Calculated properties

compound  symmetry  system  experiment  theory  result
trigonal LiSbTeO6  P-31c  -  -  r2SCAN  net magnetic moment 0.00 μB per atom
SrRu2As2  I4/mmm  -  -  HSE06  volume 19.4 Å³ per atom
Cu(NO3)2  P-1  -  Cu(NO3)2 (phase not stated): formation enthalpy = -303 kJ/mol (298 K)  r²SCAN+U+rVV10  formation energy -0.43 eV per atom
CdIn2SnP4  I-42m  -  -  DD-r²SCANH with spin-orbit coupling  calculated band gap 1.40 eV
CaCoSi2  R-3m  -  -  r2SCAN  calculated band gap 0.00 eV
monoclinic ScS2  C2/m  -  -  HSE06  calculated band gap 1.53 eV
elpasolite Rb2NaFeF6  -  -  volume = 15.15 Å³/atom (293 K, diffraction)  r²SCAN+U  volume 15.1 Å³ per atom
Cu3OCl  P213  -  -  r²SCAN+rVV10  volume 14.9 Å³ per atom
orthorhombic Ba4Ge3Bi(001) surface  Amm2  -  -  r2SCAN  adsorption energy of whole NH3 in r2SCAN -0.60 eV
vacancy-ordered double perovskite potassium hexachlorotitanate  -  -  -  r²SCAN+rVV10  net magnetic moment 0.00 μB per atom
tetragonal ScZr2VN4  I4/mmm  compare: mixture  -  PBEsol against the same mixture relaxed again  energy in PBEsol above the mixture of its competing phases 119 meV per atom
rhombohedral Sr3MgCdAs2Se2  R3m  -  -  r²SCAN+rVV10  density 4.75 g/cm³; energy above competing phases -2 meV/atom; cohesive energy 3.88 eV/atom
trigonal SrCa2O3  P-3m1  -  -  r2SCAN  shear modulus 72 GPa; Young's modulus 176 GPa
orthorhombic silver iron sulfide  Pna21  -  AgFeS2 (I-42d): band gap = 0.88 eV (nanostructure, optical measurements on nanowire ensembles)  HSE06  calculated least direct gap 1.94 eV; calculated band gap with spin-orbit coupling 1.83 eV
orthorhombic germanium monosulfide  Cmcm  -  GeS (Pnma): smallest direct gap = 1.6 eV (single crystal, room-temperature absorption); GeS (orthorhombic): band gap = 1.6 eV (indirect)  HSE06  calculated least direct gap 0.71 eV; calculated band gap with spin-orbit coupling 0.57 eV
HgCd2Te3  Cmc21  -  -  r²SCAN+rVV10  formation energy -0.39 eV per atom